Computed values

## Zr₃N₄ in P2₁/m
r2SCAN meta-GGA results
formation energy from the elements: -1.74 eV per atom

## GeSbO3(AsO4) in P-1
r2SCAN+rVV10 results
net magnetization: 0.00 Bohr magnetons per atom

## RhSn₁₀Ge₄SbO₃₂ in F222
HSE06 hybrid DFT results
net magnetization: 0.00 Bohr magnetons per atom

## Mg₈AlSi₇As₁₆ in P4̄, (103) face
r2SCAN meta-GGA results
E_surf: 0.79 J m⁻²

## Ag₃NbS₄ in P4̄3m, (310) face
r2SCAN meta-GGA results
remark: may be polar
E_surf: 0.48 J m⁻²

## Ba₇Cu₈AuSi₁₆O₄₈ in P1
HSE06 hybrid DFT results
remark: the magnetic order is undecided
maximum local magnetic moment: 0.74 μ_B
magnetization: 0.01 T

## MnFe₃N₄ in P4̄m2
r2SCAN meta-GGA results
theoretical energy gap: 0.00 eV

## TiFeCo2 in Fm-3m
r2SCAN meta-GGA results
ρ_calc: 7.46 g/cm3
E_hull (compound itself excluded from the hull): 7 meV atom⁻¹
cohesive energy (E_coh): 5.01 eV per atom
D(E_F): 0.46 per eV per atom

## Mo₂Tc₂O₁₃ in Cmc2₁
r2SCAN+U+rVV10 results
modulus of rigidity: 21 GPa
elastic modulus: 50 GPa

## rock salt ScS in Fm3̄m
r2SCAN meta-GGA results
net magnetization: 0.00 Bohr magnetons per atom

## Na₂W₂O₇ in Pmma
r2SCAN meta-GGA results
V/N: 12.5 A^3/atom
measured: Na2W2O7 (Cmce): volume = 14.36 Å³/atom (diffraction)

## EuCo₅ in Cmcm
r2SCAN meta-GGA results
modulus of rigidity: 43 GPa
elastic modulus: 114 GPa